DFT results

With DFT-PBEsol, we obtain for the Pb-Sn compound PbSn<sub>9</sub> [#5] a volume per atom of 27.3 Å3/atom. Calculations on ZrTi<sub>6</sub>PtSi<sub>8</sub> (zirconium titanium platinum silicide) [#6] (under 7.5 GPa) with DFT-PBEsol yield a volume per atom of 14.2 Å3/atom. With MACE-MPA-0+D3(BJ) (machine-learned potential), we obtain for TlInS<sub>3</sub> (thallium indium sulfide) [#160] (-1% (0001) biaxial strain) a volume per atom of 21.9 Å3/atom. With DFT-PBE, we obtain for cubic perovskite MoBaO<sub>3</sub> [#221] (+3% (110) biaxial strain) a volume per atom of 14.0 Å3/atom. Calculations on wurtzite CdS [#186] (under 4 GPa) with DFT-PBEsol yield a volume per atom of 23.5 Å3/atom. As measured, CdS (P63mc) at ambient pressure has a volume of 25.12 Å³/atom (diffraction). With rev-vdW-DF2, we obtain for Ga<sub>2</sub>SbF [#187] a volume per atom of 24.9 Å3/atom. Calculations on Li2AgBi [Fm-3m] with PET-OMat-S (machine-learned potential) yield a volume per atom of 19.2 Å3/atom. Measurements on Li2AgBi (F-43m) find a volume of 19.10 Å³/atom (diffraction). With SevenNet-l3i5 (machine-learned potential), we obtain for MgZn<sub>3</sub>SnO<sub>6</sub> (magnesium zinc tin oxide) [#160] (ε_[1-100] = +1%, uniaxial) a volume per atom of 12.4 Å3/atom. Calculations on CsAu [Pm-3m] (-0.75% uniaxial strain along [111]) with DFT-PBE yield a volume per atom of 41.7 Å3/atom. In the lab, unstrained CsAu (Pm-3m) shows a volume of 38.71 Å³/atom (diffraction). Calculations on the Li-Pd-Ga compound Li<sub>2</sub>PdGa [#216] with SevenNet-l3i5 (machine-learned potential) yield a volume per atom of 14.3 Å3/atom. With PET-MAD-S 1.6 (machine-learned potential), we obtain for Cs<sub>2</sub>CdPbBr<sub>6</sub> (cesium cadmium lead bromide) [#225] a volume per atom of 37.7 Å3/atom. Calculations on A15 V<sub>3</sub>Ge [#223] with DFT-PBE yield a volume per atom of 13.5 Å3/atom. As measured, V3Ge (Pm-3n) has a volume of 13.61 Å³/atom (diffraction). With PET-OMat-S (machine-learned potential), we obtain for Mn<sub>2</sub>SbAs [#187] a volume per atom of 18.1 Å3/atom. With DFT-r2SCAN, we obtain for AlIn<sub>3</sub>B<sub>2</sub>N<sub>6</sub> [#8] (under 5 GPa) a volume per atom of 10.8 Å3/atom. Calculations on the Th-Co-Au compound Th<sub>2</sub>CoAu<sub>3</sub> [#187] with DFT-PBEsol yield a volume per atom of 21.2 Å3/atom. Calculations on W2MoSi6 [C2/m] (+0.5% biaxial strain in the (010) plane) with DFT-r2SCAN yield a volume per atom of 13.5 Å3/atom. Calculations on the Ru-Cu-Ni-Al compound Ru<sub>3</sub>Cu<sub>2</sub>NiAl<sub>6</sub> [#65] (ε_[010] = -3.6%, uniaxial) with PET-MAD-S 1.6 (machine-learned potential) yield a volume per atom of 12.7 Å3/atom. Calculations on AlB<sub>3</sub>Sb<sub>4</sub> [#38] with DFT (LDA) yield a volume per atom of 23.5 Å3/atom. Calculations on As<sub>2</sub>S<sub>3</sub> [#2] with MACE-MPA-0+D3(BJ) (machine-learned potential) yield a volume per atom of 24.1 Å3/atom. Experimentally, it has a volume of 24.42 Å³/atom (diffraction). With optB88-vdW, we obtain for TaTi2VSi4 [Pmm2] (at 4 GPa) a volume per atom of 14.4 Å3/atom. With DFT-PBE, we obtain for ScAlO<sub>3</sub> (scandium aluminum oxide) [#161] a volume per atom of 10.1 Å3/atom. Experimentally, ScAlO3 (Pnma) has a volume of 9.30 Å³/atom (293 K, diffraction). With DFT (LDA), we obtain for In2YAlN4 [C2] a volume per atom of 14.3 Å3/atom. Calculations on K<sub>4</sub>ZnP<sub>2</sub> (potassium zinc phosphide) [#166] (+4.5% (0001) biaxial strain) with PET-OMat-S (machine-learned potential) yield a volume per atom of 37.6 Å3/atom. Experiment gives unstrained K4ZnP2 (R-3m) a volume of 34.53 Å³/atom (diffraction). Calculations on cubic TaBiBa<sub>2</sub>O<sub>6</sub> with MACE-MPA-0 (machine-learned potential) yield a volume per atom of 16.5 Å3/atom.